At the RPBE level, rock-salt CaSe (Fm-3m) shows a volume per atom of 27.6 Å³/atom.

At the GGA-PBEsol level, AgI (F-43m) shows a volume per atom of 33.6 Å³/atom. Measurements on AgI (F-43m) find a volume of 34.31 Å³/atom (diffraction).

At the r2SCAN+rVV10 level, CsCu2I3 (Cmcm) shows a volume per atom of 33.9 Å³/atom. Measurements on it find a volume of 35.30 Å³/atom (diffraction).

According to AFQMC, TlCl (Pm-3m) (on the r2SCAN+rVV10 structure) (remark: in a supercell of 4 atoms, carried to the infinite crystal by the RPA) has a volume per atom of 27.8 Å³/atom. As measured, it has a volume of 29.68 Å³/atom (diffraction).